Calculated properties

Formula	Space group	Functional	Result	expt.
Co3Mo4Sc2C3	C2/c, no. 15	DFT (r2SCAN)	atomic volume 13.1 Å^3/atom	-
CrKO2	P6_3/mmc, no. 194	r2SCAN+U	atomic volume 12.0 Å^3/atom	CrKO2 (R-3m): volume = 11.97 Å³/atom (diffraction)
Bi2Y6AsTe3	C2/m, no. 12	r2SCAN+rVV10	ε″ (interband, 3 eV) 8.2; ε″ (interband, 5 eV) 10	-
BaIn2ThCl8	Pmmm	r2SCAN+rVV10 shifted to the HSE06 gap	static refractive index n(0) 1.94; electronic contribution to the dielectric constant 3.76; index of refraction n for 589 nm light 2.00; zero-frequency electronic birefringence Δn(0) 0.055; birefringence value (Δn) at λ = 589 nm 0.069; Abbe number 19	-
Al4MnBa	Pmma, no. 51	DFT (r2SCAN)	V_zz(Ba) -3.40 ×10²¹ V/m²; quadrupole asymmetry parameter for barium 0.71; unsigned quadrupole coupling constant (QCC) of Ba 19.4 MHz; max. NQR freq. (Ba) 10.5 MHz; V_zz(Mn) 4.54 ×10²¹ V/m²; quadrupole asymmetry parameter for manganese 0.80	-
SnY4SbN	Cmcm, no. 63	r2SCAN+rVV10	Y 4d PDOS at E_F (states/eV/Y atom) 0.66; Sn 5s PDOS at E_F (states/eV/Sn atom) 0.006; Sn 5p PDOS at E_F (states/eV/Sn atom) 0.13; Sb 5s PDOS at E_F (states/eV/Sb atom) 0.006; Sb 5p PDOS at E_F (states/eV/Sb atom) 0.072; N 2p PDOS at E_F (states/eV/N atom) 0.052	-
C10H10N4O6Zn	P2_1/c, no. 14	r2SCAN+rVV10	N 2p electron count per atom (filled states) 3.3; normalized first moment of the occupied N 2p projected density of states about the VBM -4.28 eV; H 1s electron count per atom (filled states) 0.6; normalized first moment of the occupied H 1s projected density of states about the VBM -6.44 eV	-
TaCu2Se4	P-42m, no. 111	hybrid DFT (HSE06)	computed energy band gap 0.00 eV	-
MoI3	P6_3/mcm, no. 193	r2SCAN+U+rVV10	electron DOS effective mass 4.2 m₀; effective DOS N_c (T = 300 K) 2.2e+20 cm⁻³; energy offset of the next same-spin conduction band 0.00 eV; hole mass 1.3 m₀; hole DOS mass m_dh 2.0 m₀; valence-band effective DOS at 300 K 7.1e+19 cm⁻³	-
YCa	P3m1, no. 156	DFT (r2SCAN)	average QTAIM charge of Ca 0.59 e; average QTAIM charge of Y -0.58 e	-
Ba2Cu2USe5	C2/m	r2SCAN+rVV10	absolute difference between majority- and minority-spin VBM energies 0.30 eV; fully spin-polarised energy range at the bottom of the conduction band 0.46 eV	-
Al3Cr2W4C3	C2/c, no. 15	DFT (r2SCAN)	W 5d PDOS at E_F (states/eV/W atom) 0.66; Cr 3d PDOS at E_F (states/eV/Cr atom) 0.63; Al 3p PDOS at E_F (states/eV/Al atom) 0.10; C 2p PDOS at E_F (states/eV/C atom) 0.092	-